First-principles data

C8H7ClO2Ru (P-1), +1% (001) biaxial strain by r2SCAN+D3(BJ) (remark: doubtful) => direction-averaged hole mass m_h (harmonic mean) 8.835 m_0
ordered Cs0.5Rb0.5H (P4/mmm) by GW (G0W0 from PBE) => calculated direct band gap 4.841 eV
PdIrLa (Imma), +1.5% (001) biaxial strain by PBEsol => volume per atom 19.0 Å3/atom
Pt3Fe2Mo (P4/mmm) by PBEsol+SOC => net magnetic moment μ 1.08 μB/atom
LiAuPd6 (P4/mmm) by HISS+SOC => calculated energy gap 0.00 eV
Pt2Pd2GeSi3 (Pm) by r2SCAN => ΔE_f -0.57 eV/atom
AlCuSe2 (R3m) by r2SCAN => volume per atom 21.8 Å3/atom [observed: AlCuSe2 (I-42d): volume = 21.54 Å³/atom (diffraction)]
SnNiPtMn (F-43m), 4 GPa by PBEsol => density of states within about 0.2 eV of the Fermi energy 0.588 states/eV per atom, mean carrier speed at the Fermi energy 5.014 10⁵ m/s, spin polarisation of the electronic states near the Fermi level -26.44 %, maximum site-projected spin moment 3.616 μB
MgHf3Ir2NiIn2 (Amm2) by mBEEF (remark: doubtful: it includes the strain energy of another functional's geometry) => ΔE_f -0.61 eV/atom
Ga3Np (P4/mmm), +2.25% axial strain in the [110] direction by r2SCAN (remark: not the ground state) => density of states within about 0.4 eV of the Fermi energy 0.595 states/eV per atom, maximum site-projected spin moment 3.603 μB [observed: unstrained Ga3Np (Pm-3m): ordered moment = 1.5 μB (for Np, Mössbauer spectroscopy)]
C16H15 (P-1), 1.5 GPa by DD-RSH-CAM => calculated direct band gap 2.352 eV
Li3BiSe4 (Cmmm) by PET-OMAD-S (machine-learned potential) => ΔE_f -0.69 eV/atom
SrNiCuAu (Pm), +1% biaxial strain in the (100) plane, other dimensions held by r2SCAN => density of states within about 0.2 eV of the Fermi energy 0.468 states/eV per atom, elastic strain energy 1.929 meV atom⁻¹, half-trace of the in-plane stress tensor (compression negative) 1.584 GPa
LiSc2Mg2 (I4/mmm), +2% (100) biaxial strain by r2SCAN => c lattice constant 18.98 Å, density 2.123 g cm⁻³, ⟨d_NN⟩ 3.031 Å, minimum first-shell coordination distance d_min of Sc 2.992 Å, maximum first-shell Sc–neighbour separation r_max 3.529 Å, lattice strain Δd/d_0 of the (100) planes -1.796 %
AgCuNi12Co2 (Cmmm) by r2SCAN => net magnetic moment μ 0.76 μB/atom
Xe (P6_3/mmc), 4 GPa by LDA => calculated energy gap 6.01 eV [observed: Xe (solid, Fm-3m) at ambient pressure: band gap = 9.3 eV (55 K)]
In3Ga2BSb6 (P3m1) by r2SCAN0 (remark: doubtful: the run may have ended in a false, metastable or unconverged electronic or spin state) => calculated direct band gap 0.577 eV
MgCs2Si (Cmcm) by LDA => volume per atom 37.9 Å3/atom
PbCu2SeS2 (Cc), at the lattice parameters of Cu2GeSeS2 by SOGGA => density of states within about 0.4 eV of the Fermi energy 0.398 states/eV per atom
Ga2Ag7 (P-3m1), +1% axial strain in the [0001] direction by SevenNet-0 (machine-learned potential) => volume per atom 17.8 Å3/atom
SnInAg (R3m) by r2SCAN => density 8.032 g cm⁻³, ⟨d_NN⟩ 2.923 Å, lattice parameter a 3.446 Å, c lattice constant 20.59 Å, mean Sn-site bond distance (CN = 12) 3.273 Å
LuNbCo4 (F-43m) by PBEsol => density of states within about 0.2 eV of the Fermi energy 1.270 states/eV per atom
Zn3In3Si2TaO14 (P321) by MACE-MPA-0 (machine-learned potential) => volume per atom 12.8 Å3/atom
AlY3Mg2 (P-3m1) by PET-OMat-S (machine-learned potential) => frequency of the lowest Γ-point optical mode (negative values denote imaginary frequencies) 92.25 cm-1
Sn4GeSi3 (P3m1), at 2 GPa by HSE06 => density of states within about 0.2 eV of the Fermi energy 0.158 states/eV per atom
In4Al2Sr3 (C2/m) by PBEsol (remark: without LO-TO splitting) => highest optical phonon frequency at Γ 262 cm-1
Cd3ZnTe2Se2 (Pm), P1 order with 58% unlike pairs by vdW-DF (remark: doubtful: it includes the strain energy of another functional's geometry) => relative energy vs. C2 ordering 5.474 meV atom⁻¹
Y4In3BN8 (P3m1), 10 GPa by LAK => electron band mass 0.18 m_0
Hg2PdCs2Cl8 (C2/m) by r2SCAN+rVV10 => volume per atom 28.8 Å3/atom
MoSe3 (P6_322) by PBEsol => volume per atom 22.4 Å3/atom
Al2Ca2Te5 (P-3m1) by rev-vdW-DF2 => direction-averaged hole mass m_h (harmonic mean) 0.431 m_0
C7H5NO5 (P-1), +1.6% (100) biaxial strain by r2SCAN+rVV10 => direction-averaged hole mass m_h (harmonic mean) 2.611 m_0, elastic strain energy 0.312 meV atom⁻¹, half-trace of the in-plane stress tensor (compression negative) 0.331 GPa